Calculated properties

Calculations on cadmium(II) hydroxide in Cmc2$_{1}$ with r²SCAN+D3 yield a calculated VBM–CBM gap of 2.10 eV. In experiments on Cd(OH)2 (P-3m1), the band gap is 4.45 eV (nanostructure, 40 nm, optical absorption).
Calculations on MgB2C2 in Pnnm with DD-r²SCANH yield a calculated VBM–CBM gap of 2.35 eV.
Calculations on Hf6 N2 O9 in P1 with PBE yield a ρ$_{calc}$ of 9.70 g cm⁻³, a decomposition energy (negative if stable) of 36 meV/atom and an energy of cohesion of 7.59 eV per atom.
With PBE, we obtain for Heusler Rh$_{2}$ZrSn in Fm-3m a mean atomic volume of 17.4 Å³ per atom.
Calculations on LiAg2Ge in Fm-3m with PBE yield a ΔE$_{f}$ of -0.17 eV per atom.
With r²SCAN+U, we obtain for strontium ferrate(IV) in R-3m a ρ$_{calc}$ of 5.29 g cm⁻³, a decomposition energy (negative if stable) of 41 meV/atom and a total DOS at the Fermi energy of 0.09 per eV per atom. Measurements on SrFeO3 (perovskite, Pm-3m) find a density of 5.488 g/cm³ (from unit-cell volume).
Calculations on Ca1 In3 Ni1 in Pmma with r2SCAN yield a mean atomic volume of 22.0 Å³ per atom.
Calculations on Au1 In1 S2 in R-3m with r²SCAN+rVV10 yield a shear elastic modulus of 14.4 GPa and a Young's modulus of 40.5 GPa.
Calculations on tetraphosphorus trisulfide diiodide in Cm with r²SCAN+D4 yield a ρ$_{calc}$ of 2.90 g cm⁻³ and a decomposition energy (negative if stable) of 49 meV/atom.
Calculations on NaTe3 in P-3c1 with r²SCAN+rVV10 yield a gravimetric O$_{2}$ uptake in the first step of 5.9 %.
With r2SCAN, we obtain for cerium oxychloride in P4/nmm a maximum atomic magnetic moment μ$_{max}$ of 0.94 μ_B.
With r²SCAN+rVV10, we obtain for Cu1 I1 O2 Sr2 in R-3m a ΔE$_{f}$ of -2.16 eV per atom.
Calculations on Cs1 Ga1 Te2 in C2/c with r²SCAN+rVV10 yield an exothermicity of the O$_{2}$ uptake reaction of 5.47 eV per molecule and a gravimetric O$_{2}$ uptake in the first step of 5.2 %.
Calculations on monoclinic zinc metasilicate pyroxene with r2SCAN yield a shear elastic modulus of 52 GPa and a Young's modulus of 130 GPa.
With r²SCAN+rVV10, we obtain for As2 Cs2 Th1 in Ibam a ΔE$_{f}$ of -0.84 eV per atom.
Calculations on Au1 K1 S2 in C2/m with HSEsol yield a ΔE$_{f}$ of -0.59 eV per atom.